We ran DFT-PBE on WNbTa4C2N4 (space group Imm2) and found that its calculated band-gap energy is 0.0 eV.
When the (11-20) Mn3Cd2Te5 surface (space group R3m) (4.5 Å film) is calculated with DFT-PBEsol (remark: not the ground state), the calculated band-gap energy is 0.4 eV.
In the lab, bulk PtSi (B31, Pnma) shows a band gap of 0 eV (a metal, no gap). We ran DFT-r2SCAN on the (001) surface of orthorhombic PtSi (space group Pnma) (8.9 Å film) and found that its calculated band-gap energy is 0.0 eV.
When BeNaAs (space group P63/mmc) is calculated with HSEsol, the calculated band-gap energy is 2.0 eV.
When a sheet of ordered Sb2Se2.5S0.5 is calculated with HSE06@PBE, the calculated band-gap energy is 1.4 eV.
In the lab, ZrO2 (phase not stated) shows a band gap of 5.8 eV (gate oxide). When the (001) rutile-type ZrO2 surface (8.1 Å film) is calculated with DFT-PBEsol, the calculated band-gap energy is 3.0 eV.
When TaC (space group P63/mmc) is calculated with DFT-PBE, the calculated band-gap energy is 0.0 eV.
Measurements on TaLiO3 (R3c) find a band gap of 4.7 eV. We ran DFT-HSE06 on ferroelectric TaLiO3 and found that its calculated band-gap energy is 5.4 eV.
We ran DFT (LDA) on a (110) film of VCoSi (about 12 Å thick (on the ordered crystal's own axes), with Ga for the outermost Si) and found that its calculated band-gap energy is 0.0 eV.
When InBiS3 (Pnma) is measured, the band gap is 1.3 eV (film, 500 nm, optical absorption). When the (010) InBiS3 surface (space group P21/m) (7.7 Å film) is calculated with HSE06@PBE, the calculated band-gap energy is 2.5 eV.
Experiment gives bulk GeO2 (hexagonal, quartz type, P3121) a band gap of 6.6 eV. When the (0001) hexagonal GeO2 surface (5.7 Å film) is calculated with PBE0@PBE, the calculated band-gap energy is 4.7 eV.
We ran DFT-HSE06 on a sheet of MgGeBr6 (space group R3) (1 layer) and found that its calculated band-gap energy is 2.6 eV.
In experiments on Si0.5Ge0.5 (alloy, amorphous), the optical gap is 1.43 eV (film, hydrogenated a-Si,Ge:H, about 50 at.% Ge, magnetron sputtered, Tauc plot). We ran BLYP on ordered Si0.5Ge0.5 (space group Cm) and found that its calculated band-gap energy is 0.7 eV.
We ran WC on a (0001) film of Ti (about 9 Å thick) and found that its calculated band-gap energy is 0.0 eV.
Experiment gives bulk CuSe2 (phase not stated) a band gap of 0 eV (a metal, no gap). We ran DFT-PBE on the (010) marcasite-type CuSe2 surface (9.3 Å film) and found that its calculated band-gap energy is 0.0 eV.
When InGaAl2O6 (space group Cm) is calculated with HSE06@PBE, the calculated band-gap energy is 4.5 eV.